At the r²SCAN+D3(BJ) level, MgCd2SnO4 (Amm2, no. 38) (+1% uniaxial strain parallel to [010]) shows a lattice constant a of 3.708 Å, a lattice constant b of 6.962 Å, a lattice constant c of 9.231 Å, a density of 6.019 g/cm³, a mean distance to the nearest neighbour of 2.048 Å and a shortest distance from Mg to its first shell of neighbours of 1.947 Å.

At the DFT (PBE) level, InCu7O4 (P2/m, no. 10) ((100) biaxial strain, ε = +3%) shows a lattice constant a of 4.207 Å, a lattice constant b of 6.118 Å, a lattice constant c of 7.037 Å, a density of 5.812 g/cm³, a mean distance to the nearest neighbour of 1.929 Å and a shortest distance from Cu to its first shell of neighbours of 1.858 Å.

According to DFT (r2SCAN), GaSnC2 (R-3m, no. 166) (P = 7.5 GPa) has a lattice constant a of 3.198 Å, a lattice constant c of 15.43 Å, a density of 7.745 g/cm³, a mean distance to the nearest neighbour of 2.232 Å and a mean distance from the C site to its 6 nearest neighbours of 2.251 Å.

At the PBE+D3(BJ) level, ordered GaTe0.25Se0.25S0.5 (P3m1, no. 156) ((0001) biaxial strain, ε = +1.6%) shows a lattice constant a of 3.837 Å, a lattice constant c of 31.14 Å, a density of 4.596 g/cm³, a mean distance to the nearest neighbour of 2.463 Å, a shortest distance from S to its first shell of neighbours of 2.422 Å and a longest distance from S to its first shell of neighbours of 2.423 Å.

According to DFT (PBEsol), ordered PbS0.25Se0.75 (R-3m, no. 166) has a lattice constant a of 4.280 Å, a lattice constant c of 41.92 Å, a density of 8.225 g/cm³, a mean distance to the nearest neighbour of 3.016 Å, a shortest distance from S to its first shell of neighbours of 2.969 Å and a longest distance from S to its first shell of neighbours of 2.969 Å.

According to DFT (PBE), β-NiZn (Pm-3m) has a lattice constant a of 2.889 Å, a density of 8.548 g/cm³, a mean distance to the nearest neighbour of 2.502 Å and a shortest distance from Ni to another atom of 2.502 Å. In experiments on it, a = 2.914 Å (β, CsCl type, high-temperature phase, above 890°).

At the DFT (PBEsol) level, ordered Hf0.5Zr0.5O2 (P-4m2, no. 115) (+2.4% uniaxial strain parallel to [001]) shows a lattice constant a of 3.560 Å, a lattice constant c of 5.278 Å, a density of 8.283 g/cm³, a mean distance to the nearest neighbour of 2.058 Å, a shortest distance from O to its first shell of neighbours of 2.052 Å and a longest distance from O to its first shell of neighbours of 2.064 Å.

According to DFT (r2SCAN), MgSO4 (magnesium sulphate) (Cmcm, no. 63) ((001) biaxial strain, ε = -1.5%) has a lattice constant a of 5.094 Å, a lattice constant b of 7.757 Å, a lattice constant c of 6.502 Å, a density of 3.111 g/cm³, a mean distance to the nearest neighbour of 1.554 Å and a shortest distance from Mg to its first shell of neighbours of 1.992 Å. In the lab, MgSO4 (Cmcm) shows a = 5.175, b = 7.876, c = 6.495 Å (300 K, diffraction, on the paper's own axes). In the lab, unstrained MgSO4 (Cmcm) shows a density of 2.93 g/cm³.

According to DFT (PBE), ordered In0.75Ga0.25Te0.5Se0.5 (F222, no. 22) ((010) biaxial strain, ε = -0.75%) has a lattice constant a of 7.001 Å, a lattice constant b of 11.76 Å, a lattice constant c of 11.71 Å, a density of 5.700 g/cm³, a mean distance to the nearest neighbour of 2.913 Å and a shortest distance from In to its first shell of neighbours of 2.656 Å.

According to DFT (PBEsol), Fe2Mo (P63/mmc, no. 194) (remark: doubtful) has a lattice constant a of 4.612 Å, a lattice constant c of 7.634 Å, a density of 9.807 g/cm³ and a mean distance to the nearest neighbour of 2.413 Å. When it is measured, a = 4.73, c = 7.76 Å (powder).

At the DFT (PBEsol) level, IrAl2 (P4/mmm, no. 123) (+1% uniaxial strain parallel to [110]) shows a lattice constant a of 4.266 Å, a lattice constant c of 2.794 Å, a density of 8.039 g/cm³, a mean distance to the nearest neighbour of 2.550 Å, a shortest distance from Al to its first shell of neighbours of 2.550 Å and a longest distance from Al to its first shell of neighbours of 3.041 Å.

At the DFT (PBE) level, Al4HfZrC5 (R3m) (-0.8% biaxial strain in the (0001) plane) shows a lattice constant a of 3.314 Å, a lattice constant c of 41.20 Å, a density of 5.564 g/cm³, a mean distance to the nearest neighbour of 2.083 Å, a shortest distance from Al to its first shell of neighbours of 1.942 Å and a longest distance from Al to its first shell of neighbours of 2.203 Å.

According to DFT (PBEsol), Ga2Al3N5 (R3m) has a lattice constant a of 3.130 Å, a lattice constant c of 38.32 Å, a density of 4.451 g/cm³ and a mean distance to the nearest neighbour of 1.902 Å.

At the DFT (PBEsol) level, Cd3Mn2Te5 (R-3m, no. 166) (ferromagnetic configuration) shows a lattice constant a of 4.144 Å, a lattice constant c of 51.08 Å, a density of 7.117 g/cm³ and a mean distance to the nearest neighbour of 2.883 Å.

At the DFT (PBEsol) level, Na2Mg2CS (P4mm) (-1.5% biaxial strain in the (001) plane) shows a lattice constant a of 4.021 Å, a lattice constant c of 6.530 Å, a density of 2.180 g/cm³, a mean distance to the nearest neighbour of 2.441 Å, a shortest distance from Na to its first shell of neighbours of 2.664 Å and a longest distance from Na to its first shell of neighbours of 3.201 Å.

At the DFT (PBEsol) level, 4H-gold (+0.75% uniaxial strain parallel to [0001]) shows a lattice constant a of 2.880 Å, a lattice constant c of 9.646 Å, a density of 18.88 g/cm³, a mean distance to the nearest neighbour of 2.880 Å, a shortest distance from Au to its first shell of neighbours of 2.880 Å and a longest distance from Au to its first shell of neighbours of 2.929 Å. Experimentally, unstrained Au (native gold, Fm-3m) has a density of 19.3 g/cm³.